DFT results

formula & symmetry & case & method & remark & result & observed \\
\hline
BaAsF & C2/m & (010) surface, 4.5 Å film & rev-vdW-DF2 & doubtful & density of states within about 0.2 eV of the Fermi energy 0.312 states/eV per atom & - \\
La$_{2}$Ta$_{2}$O$_{5}$Se$_{2}$ & I4/mmm, tetragonal & - & GGA-PBEsol & - & ΔE$_{f}$ -2.6 eV per atom & - \\
Ba$_{3}$Hf$_{2}$VO$_{9}$ & P$\bar{3}$m1, trigonal & neutral interstitial Cu atom (Cu$_{\mathrm{i}}$), 30-atom host supercell & r²SCAN & - & largest host-atom relaxation distance 0.481 Å & - \\
Sr$_{2}$Ag$_{3}$ZnAl$_{4}$ & C222, orthorhombic & In on the Ag site (InAg) (4-fold site), 1 out of 9 & r²SCAN & - & a-axis lattice constant 6.330 Å; b-axis length 6.287 Å; c lattice constant 11.01 Å; average bond length at the dopant site (4 nearest neighbors) 2.750 Å; volume change per atom 0.968 % & - \\
AlGa5Si6P6 & Cm & - & DD-RSH-CAM & - & calculated energy band gap 1.7 eV & - \\
Pd$_{14}$AuBi & P4/mmm, tetragonal & neutral vacancy on the Pd sublattice (VPd) (site 1 of 5), 32-atom supercell, referenced to the pure elements & GGA-PBEsol & - & formation enthalpy 1.3 eV & - \\
InZnVF$_{6}$ & P312, trigonal & (11$\bar{2}$0) slab, t$_{film}$ = 10.7 Å & r²SCAN & - & E$_{vac}$ − E$_{CBM}$ 4.5 eV & - \\
lithium azide (LiN3) & C2/m & (010) surface, 8.2 Å film & optB86b-vdW & doubtful: it includes the strain energy of another functional's geometry & specific surface energy 0.3 J/m² & - \\
NbZnGa & P4/nmm, tetragonal & - & PET-OMAD-S (machine-learned potential) & - & bulk elastic modulus 135 GPa & - \\
Zr$_{6}$C$_{5}$ & C2/m, monoclinic & neutral interstitial B atom (B$_{\mathrm{i}}$), 33-atom host supercell & HSE12s & - & density of states within about 0.4 eV of the Fermi energy 0.199 states/eV per atom & - \\
Zn$_{2}$PBr & P$\bar{4}$m2, tetragonal & neutral P-on-Zn antisite defect (PZn), 32-atom supercell, referenced to the pure elements & vdW-DF2 & doubtful: it includes the strain energy of another functional's geometry & formation enthalpy 2.0 eV & - \\
δ′-NbN & P63/mmc & F substituting for N, 5.56% F & HSE & - & density of states within about 0.4 eV of the Fermi energy 0.152 states/eV per atom & - \\
MgIn$_{2}$ & P$\bar{6}$2m, hexagonal & - & r²SCAN & - & a-axis lattice constant 5.713 Å; c lattice constant 5.173 Å; calculated density 5.768 g/cm³; average nearest-neighbor distance 3.203 Å; shortest interatomic contact 3.193 Å & - \\
B2 Mo$_{0.5}$W$_{0.5}$ & - & - & DFT-LDA & - & Debye temperature from elastic constants 412.0 K & - \\
orthorhombic indium monosulfide & - & Nb on the In site (NbIn), 1 out of 16 & PBEsol+DMFT & - & largest persistent d-electron local moment in the paramagnet 1.023 Bohr magnetons; highest instantaneous on-site magnetic moment of the d electrons 1.888 Bohr magnetons & - \\
Sn$_{3}$PtS$_{8}$ & R$\bar{3}$m, rhombohedral & - & rev-vdW-DF2 & - & ΔE$_{f}$ -0.5 eV per atom & - \\
ordered Mg$_{0.875}$Zn$_{0.125}$O & Pmmm, orthorhombic & neutral vacancy on the Mg sublattice (VMg) (site 2 of 4), 32-atom host supercell & DFT-LDA & - & total magnetic moment per cell 1.999 Bohr magnetons; maximum site-projected spin moment 0.231 Bohr magnetons & - \\
FrCdP & P4/nmm & (100) surface, 9.0 Å film & GGA-PBEsol & - & E$_{vac}$ − E$_{CBM}$ 2.7 eV & - \\
Ta$_{5}$Ru & P4/mmm, tetragonal & - & PET-OMat-S (machine-learned potential) & - & cell volume per atom 17 Å^3/atom & - \\
ε-FeSi-type nickel monosilicide & - & Cu on the Si site (CuSi), 1 out of 16 & r²SCAN & - & energy of substitution -1.2 eV & - \\
ordered MoS$_{1.5}$Se$_{0.5}$ & P$\bar{6}$m2, hexagonal & - & SCAN & - & calculated maximum bandgap in the neighbourhood of the Fermi energy 0.856 eV; calculated energy gap between occupied and unoccupied states 0.856 eV & MoS1.5Se0.5 (alloy, P63/mmc): optical gap 1.79 eV (1 layer, photoluminescence) \\
Mo$_{2}$CoNi$_{2}$Si$_{4}$ & P$\bar{3}$m1, trigonal & (10$\bar{1}$0) slab, t$_{film}$ = 13.0 Å & r²SCAN & - & work function φ 4.7 eV & - \\
BaSr$_{2}$Nb$_{2}$O$_{8}$ & R3m, rhombohedral & - & GGA-PBEsol & - & ΔE$_{f}$ -3.0 eV per atom & - \\
ScMoB$_{2}$ & Amm2, orthorhombic & neutral vacancy on the Mo sublattice (VMo), 28-atom supercell, referenced to the pure elements & HSE & doubtful: it includes the strain energy of another functional's geometry & formation enthalpy 4.4 eV & - \\
Zr2Ga & P63/mmc & (11-20) surface, 9.6 Å film & HSE12s & - & work function φ 4.0 eV & - \\
Mn2FeInN & P4/mmm & neutral Fe vacancy, 30-atom cell & r²SCAN & - & density of states within about 0.4 eV of the Fermi energy 0.545 states/eV per atom; DOS spin polarization near E$_{F}$ -38.65 %; total magnetic moment per cell 51.75 Bohr magnetons; maximum site-projected spin moment 3.356 Bohr magnetons & - \\
Cu$_{2}$SnCl$_{6}$ & R3, rhombohedral & free-standing 2D crystal, layer count 2 & TASK & doubtful & ionization potential (IP) 5.7 eV & - \\
MgZnO2 & Pmma & (100) surface, 14.8 Å film & MACE-MPA-0 (machine-learned potential) & - & specific surface energy 0.7 J/m² & - \\
ordered Rb$_{0.5}$Na$_{0.5}$TaO$_{3}$ & P4/mmm, tetragonal & neutral interstitial H atom (H$_{\mathrm{i}}$), 30-atom host supercell & BLYP & - & calculated maximum bandgap in the neighbourhood of the Fermi energy 2.207 eV; calculated energy gap between occupied and unoccupied states 0.000 eV & - \\
ordered LaPd$_{2}$In$_{0.5}$Al$_{0.5}$ & P$\bar{3}$m1, trigonal & (10$\bar{1}$0) slab, t$_{film}$ = 11.7 Å & GGA-PBEsol & - & work function φ 3.4 eV & - \\
La$_{3}$Si$_{2}$C$_{2}$ & I4/mmm, tetragonal & - & r²SCAN & - & a-axis lattice constant 3.882 Å; c lattice constant 20.12 Å; calculated density 5.442 g/cm³; average nearest-neighbor distance 2.257 Å; shortest interatomic contact 1.820 Å & - \\
YScPt & P$\bar{6}$2m, hexagonal & (10$\bar{1}$0) slab, t$_{film}$ = 18.3 Å & GGA-PBEsol & - & specific surface energy 1.3 J/m² & - \\